Calculated properties

Crystal & Space group & System & Functional & Magnetization M [μB per atom] & measured \\
\hline
C$_{2}$CoN$_{2}$S$_{2}$ & C2/m & freestanding sheet, 2-layer stack & HSEsol & 0.14 & - \\
FeNi & C2/m & (100) slab, 16.4 Å thick & GGA-PBE & 1.66 & - \\
Heusler Co$_{2}$FeGe & - & - & GGA-PBEsol & 1.34 & saturation moment per atom 1.435 μB (full-Heusler) \\
CrNbO$_{4}$ & I$\bar{4}$m2 & (100) slab, 3.9 Å thick & GGA-PBEsol & 0.50 & - \\
Heusler Co$_{2}$SnV & - & (110) slab, 4.2 Å thick & GGA-PBEsol & 0.00 & - \\
Bh-ordered CoPt & - & (11$\bar{2}$0) slab, 9.4 Å thick & GGA-PBE & 1.14 & - \\
CuAl2-type CrSb$_{2}$ & I4/mcm & (101) slab, 10.8 Å thick & DFT-LDA & 0.66 & - \\
L10 FePt & P4/mmm & (110) surface, 3.8 Å film & GGA-PBE & 1.78 & - \\